{"formula": "cesium cadmium antimonide (CsCdSb)", "sg": "P4/nmm, no. 129", "xc": "r2SCAN", "remark": "without LO-TO splitting", "highest phonon wavenumber at q = 0 (without LO–TO splitting) [cm⁻¹]": 138}
{"formula": "Ag6AsPS8", "sg": "Pm, no. 6", "case": "uniaxial ε_[100] = -2.4%, ε_⊥ = 0", "xc": "r2SCAN", "remark": "without LO-TO splitting", "highest phonon wavenumber at q = 0 (without LO–TO splitting) [cm⁻¹]": 521}
{"formula": "intermetallic MoMn2Al", "sg": "Fm-3m, no. 225", "case": "-4.5% (001) biaxial strain", "xc": "r2SCAN", "remark": "doubtful", "electronic density of states near the Fermi level (within about 0.2 eV) [states/eV per atom]": 0.485, "mean Fermi speed [10⁵ m/s]": 2.977, "spin polarization near the Fermi level [%]": -17.34, "maximum spin magnetic moment on a single atom [Bohr magnetons]": 3.371, "E_strain [meV per atom]": 24.61, "mean in-plane stress (negative in compression) [GPa]": -5.566}
{"formula": "barium magnesium oxide (Ba3MgO)", "sg": "Pm-3m, no. 221", "xc": "r2SCAN", "electronic density of states near the Fermi level (within about 0.2 eV) [states/eV per atom]": 0.899}
{"formula": "LuSbCl6", "sg": "C2", "xc": "PBEsol+D3(BJ)", "direction-averaged hole mass m_h (harmonic mean) [m_0]": 1.542}
{"formula": "CuNa4KO2Se", "sg": "P4/mmm, no. 123", "case": "uniaxial ε_[001] = +3%, ε_⊥ = 0", "xc": "N12", "lowest zone-center optical phonon frequency (negative if imaginary) [cm⁻¹]": -124.3, "average ε_∞": 3.508, "n_∞ (orientational average)": 1.873}
{"formula": "Na4InI5", "sg": "Immm", "case": "on the lattice of Na4AgI5", "xc": "HSE06", "calculated minimum direct energy gap [eV]": 2.764}
{"formula": "intermetallic AuAgIn4", "sg": "P4/mmm, no. 123", "xc": "PBEsol", "formation enthalpy [eV atom⁻¹]": -0.1}
{"formula": "Y2Si2O7", "sg": "Fd-3m", "xc": "r2SCAN", "remark": "without LO-TO splitting", "highest phonon wavenumber at q = 0 (without LO–TO splitting) [cm⁻¹]": 773}
{"formula": "ordered Ga0.75Al0.25N", "sg": "I-42m, no. 121", "xc": "r2SCAN", "cell parameter a [Å]": 4.472, "unit cell dimension c [Å]": 8.936, "ρ_calc [g cm⁻³]": 5.430, "mean nearest-neighbor separation [Å]": 1.912, "minimum distance from N to its nearest neighbors [Å]": 1.887, "distance from N to its farthest first-shell neighbor [Å]": 1.956}
{"formula": "titanium germanide (Ti3Ge)", "sg": "I4/mmm, no. 139", "xc": "PBEsol", "formation enthalpy [eV atom⁻¹]": -0.4}
{"formula": "V2TiSiC4", "sg": "P3m1", "case": "+1.5% uniaxial strain along [0001]", "xc": "r2SCAN", "remark": "without LO-TO splitting", "highest phonon wavenumber at q = 0 (without LO–TO splitting) [cm⁻¹]": 730}
{"formula": "Ag2GeS2Te", "sg": "Cmc2_1, no. 36", "xc": "HSE06", "lowest zone-center optical phonon frequency (negative if imaginary) [cm⁻¹]": 29.56}
{"formula": "TeSbI", "sg": "P3m1, no. 156", "xc": "r2SCAN+rVV10", "mean atomic volume [Å³/atom]": 37, "expt.": "TeSbI (C2/m): volume = 34.63 Å³/atom (diffraction)"}
{"formula": "Sr2AsI", "sg": "R-3m", "case": "-1.5% uniaxial strain along [1-100]", "xc": "r2SCAN", "mean atomic volume [Å³/atom]": 36}
{"formula": "Ge2Bi2Se5", "sg": "R3m, no. 160", "xc": "HSE06", "calculated minimum direct energy gap [eV]": 0.411}
{"formula": "ZrAuAsO5", "sg": "C2/c, no. 15", "xc": "HSE06", "mean atomic volume [Å³/atom]": 15}
{"formula": "ordered Ga0.25Al0.75P0.25Sb0.75", "sg": "R3m, no. 160", "xc": "PBEsol", "single-crystal elastic constant C33 [GPa]": 115.6, "single-crystal elastic constant C44 [GPa]": 27.26, "ν (Hill average)": 0.276, "theoretical Vickers hardness (H_v, empirical model) [GPa]": 4.540, "longitudinal sound speed in the polycrystalline material [km/s]": 4.796, "polycrystalline transverse sound velocity [km/s]": 2.667}
{"formula": "titanium germanide (TiGe)", "sg": "P6_3/mmc, no. 194", "xc": "PBEsol", "formation enthalpy [eV atom⁻¹]": -0.6}
{"formula": "tin lead silicide (Sn3Pb3Si2)", "sg": "P3m1, no. 156", "case": "+1% biaxial strain parallel to (0001), zero out-of-plane strain", "xc": "WC", "electronic density of states near the Fermi level (within about 0.2 eV) [states/eV per atom]": 0.224}
{"formula": "V2Na2MgBaO8", "sg": "P-3, no. 147", "xc": "HSE06", "lowest zone-center optical phonon frequency (negative if imaginary) [cm⁻¹]": 59.62}
{"formula": "LiZn2AlSe4", "sg": "I-4", "xc": "r2SCAN+D3(BJ)", "formation enthalpy [eV atom⁻¹]": -1.0}
{"formula": "Pb4Sb2O", "sg": "I4/mmm, no. 139", "xc": "PBEsol", "shear modulus (VRH average) [GPa]": 20.39, "Young's modulus (Voigt–Reuss–Hill average) [GPa]": 54.50, "single-crystal elastic constant C11 [GPa]": 103.2, "single-crystal elastic constant C12 [GPa]": 31.23, "single-crystal elastic constant C13 [GPa]": 30.48, "single-crystal elastic constant C33 [GPa]": 108.9}
{"formula": "iron nickel sulfide (FeNi3S4)", "sg": "P-43m, no. 215", "xc": "BEEF-vdW", "mean atomic volume [Å³/atom]": 18}